Computed values

Formula; Space group; Case; Method; Calculated VBM–CBM gap [eV]; observed
MnFe₄Ni₁₅; P4/mmm; -; DFT (PBEsol); 0.00; -
B₄BiAsSb₂; Amm2; under biaxial strain of +0.8% in the (001) plane; hybrid DFT (HSE06); 1.02; -
LuAuSi; P6̄m2; -; vdW-DF-cx; 0.00; -
Ru₃Co₃Ni; I4mm; under biaxial strain of -4.5% in the (001) plane; hybrid DFT (HSE06); 0.00; -
stannite copper cadmium tin sulphide; -; +1% strain along [100], no Poisson relaxation; MS0; 0.17; unstrained Cu2CdSnS4 (tetragonal, I-42m): band gap 1.39 eV
Sc₂Ni₄AlSi₃; P4̄m2; lattice parameters set to Y₂Ni₄AlSi₃ values; DFT (r2SCAN); 0.00; -
monoclinic Cu2GeS3; Cc; -3% biaxial strain in the (100) plane; DFT (r2SCAN); 0.62; unstrained Cu2GeS3 (Cc): band gap 1.59 eV (exciton photoluminescence)
Co₃RuNi₄Si₄; P1̄; -; r2SCAN-L; 0.00; -